PtSbTe (P213): calculated and measured properties

Lattice constant a
- lab: 6.48 Å
- calculated, r2SCAN: 6.604 Å